Zn2VIO7 (Pc): theory against experiment

Volume
- calculated, r2SCAN meta-GGA: 12.96 Å³/atom
- measured: 12.99 Å³/atom (293 K, diffraction)